DFT-r2SCAN gives LaGdUO6 [P21/m] a maximum atomic magnetic moment μ_max of 6.85 μ_B, a saturation magnetisation μ_0M_s of 0.00 T and an energy of the lowest non-ferromagnetic order relative to the ferromagnetic state of -1 meV per magnetic atom.
DFT-r2SCAN gives Th2O2S [I4/mmm] a maximum atomic magnetic moment μ_max of 0.10 μ_B, a saturation magnetisation μ_0M_s of 0.09 T and an absolute spin polarisation at the Fermi level of 7 %.
r²SCAN+U predicts that VP2O7 [P-1] (remark: the magnetic order is undecided) has a maximum atomic magnetic moment μ_max of 0.80 μ_B, a saturation magnetisation μ_0M_s of 0.00 T and an energy of the lowest non-ferromagnetic order relative to the ferromagnetic state of 0.0 meV per magnetic atom.
DFT-r2SCAN gives D019 PuGa3 a maximum atomic magnetic moment μ_max of 5.00 μ_B, a saturation magnetisation μ_0M_s of 0.00 T, an absolute spin polarisation at the Fermi level of 0.00 % and an energy of the lowest non-ferromagnetic order relative to the ferromagnetic state of -63 meV per magnetic atom.
DFT-r2SCAN predicts that LaMn2Ni3 [Cmmm] has a maximum atomic magnetic moment μ_max of 3.70 μ_B, a saturation magnetisation μ_0M_s of 0.00 T, an absolute spin polarisation at the Fermi level of 0.00 % and an energy of the lowest non-ferromagnetic order relative to the ferromagnetic state of -22 meV per magnetic atom. As measured, LaMn2Ni3 (alloy, P6/mmm) has an ordered moment of 2.45 μB (for Mn, 30 K, neutron powder diffraction).
DFT-HSE06 gives Sr7Pd8AuF48 [P-1] (remark: the magnetic order is undecided) a maximum atomic magnetic moment μ_max of 0.61 μ_B and a saturation magnetisation μ_0M_s of 0.01 T.
r²SCAN+U gives CaCdMn11Al7Si11O44(AsO4) [P1] (remark: the magnetic order is undecided) a maximum atomic magnetic moment μ_max of 4.36 μ_B, a saturation magnetisation μ_0M_s of 0.07 T and an energy of the lowest non-ferromagnetic order relative to the ferromagnetic state of -3 meV per magnetic atom.
r²SCAN+D4 predicts that Ga2Cr7Te16 [R-3m] has a maximum atomic magnetic moment μ_max of 3.26 μ_B, a saturation magnetisation μ_0M_s of 0.00 T, an absolute spin polarisation at the Fermi level of 0.00 % and an energy of the lowest non-ferromagnetic order relative to the ferromagnetic state of -13 meV per magnetic atom.
DFT-r2SCAN predicts that FeNi6Pt2 [C2/m] has a maximum atomic magnetic moment μ_max of 3.23 μ_B, a saturation magnetisation μ_0M_s of 0.91 T, an absolute spin polarisation at the Fermi level of 64 % and an energy of the lowest non-ferromagnetic order relative to the ferromagnetic state of 31 meV per magnetic atom.
r²SCAN+U predicts that MnTiO4 [P4/m] has a maximum atomic magnetic moment μ_max of 2.64 μ_B, a saturation magnetisation μ_0M_s of 0.00 T and an energy of the lowest non-ferromagnetic order relative to the ferromagnetic state of -10 meV per magnetic atom.
DFT-r2SCAN predicts that Ag16FeAl7B8O32 [P1] (remark: the magnetic order is undecided) has a maximum atomic magnetic moment μ_max of 3.31 μ_B, a saturation magnetisation μ_0M_s of 0.05 T and an energy of the lowest non-ferromagnetic order relative to the ferromagnetic state of -3 meV per magnetic atom.
r²SCAN+U gives LiSr6La2V3O16 [C2/m] (remark: the magnetic order is undecided) a maximum atomic magnetic moment μ_max of 0.74 μ_B, a saturation magnetisation μ_0M_s of 0.06 T and an energy of the lowest non-ferromagnetic order relative to the ferromagnetic state of 0.0 meV per magnetic atom.